Computed values

[HSE06 hybrid DFT] CSe2 (space group Pa-3), at 1 GPa: calculated energy band gap = 2.95 eV
[revM06] LaBr3 (space group P6_3/mmc): calculated energy band gap = 5.39 eV; vs measured: LaBr3 (P63/m): band gap 5.9 eV
[r2SCAN meta-GGA] BaPd2Zn5 (space group Immm): calculated energy band gap = 0.00 eV
[MGGAC] NiVAs (space group Pnma), +1% strain applied along the [100] axis: calculated energy band gap = 0.00 eV
[r2SCAN meta-GGA] Pt3NiZr4Ge4 (space group Pm): calculated energy band gap = 0.00 eV
[HSE06 hybrid DFT] Bi3As5Te6 (space group Pm), (001) biaxial strain, ε∥ = +2%, ε⊥ = 0: calculated energy band gap = 0.00 eV
[revTPSS] Sc5SiSe4S (space group C2/m), (001)-plane biaxial strain: -3%: calculated energy band gap = 0.00 eV
[HSE06 hybrid DFT] Ga3Zn3Cd2 (space group R32), (0001) biaxial strain, ε∥ = +3%, ε⊥ = 0: calculated energy band gap = 0.00 eV